Calculated properties

AlGaO3 [#161], -2% biaxial strain in the (11-20) plane; PBEsol (remark: without LO-TO splitting); maximum zone-center phonon frequency (no LO-TO splitting): 740 1/cm
MgBi2SnO6 [#8]; r2SCAN; calculated E_g (direct): 3.571 eV
SrH2 [#225]; r2SCAN; lattice parameter a: 5.860 angstrom; density ρ: 2.959 g/cm³; average distance from each atom to its closest neighbor: 2.537 angstrom; vs expt.: SrH2 (distorted PbCl2 type, Pnma): density = 3.27 g/cm³
MoCoNiSi6 [P3m1]; SevenNet-0 (machine-learned potential); Hill shear modulus: 25.73 GPa; VRH Young's modulus: 73.55 GPa; elastic modulus C11: 192.8 GPa; elastic modulus C12: 155.4 GPa; elastic modulus C13: 154.2 GPa; elastic modulus C33: 276.5 GPa
Pt2Mo-type VNi2, -1.5% biaxial strain in the (010) plane; PET-OMAD-S (machine-learned potential); atomic volume: 10.8 Å³ per atom; vs expt.: unstrained VNi2 (Immm): volume = 11.57 Å³/atom (diffraction)
ordered Sn0.5Ge0.5S [#9]; HSE06 (remark: doubtful: it includes the strain energy of another functional's geometry); energy difference ΔE with respect to the Pmn21 ordered configuration: -8.000 meV atom⁻¹
Li3Ni3TeO8 [#166], -2.4% biaxial strain in the (0001) plane; PBEsol; (0001) out-of-plane strain: 1.302 %
KCrP2O7 [#5]; PBE; enthalpy of formation: -2.18 eV per atom